Calculated properties

* CuCrO$_2$ (cuprous chromite) (space group C2/m, No. 12): HSE06 computed width of the largest electronic gap close to E$_F$ 3.248 eV, computed energy separation between the highest filled and lowest empty states 3.248 eV, maximum local spin moment 2.845 μB; vs measured: CuCrO2 (R-3m): band gap = 3.2 eV, ordered moment = 2.8 μB (for Cr, give or take 0.2, the largest moment of an elliptical helix, at 5 K, by neutron diffraction, on a single crystal)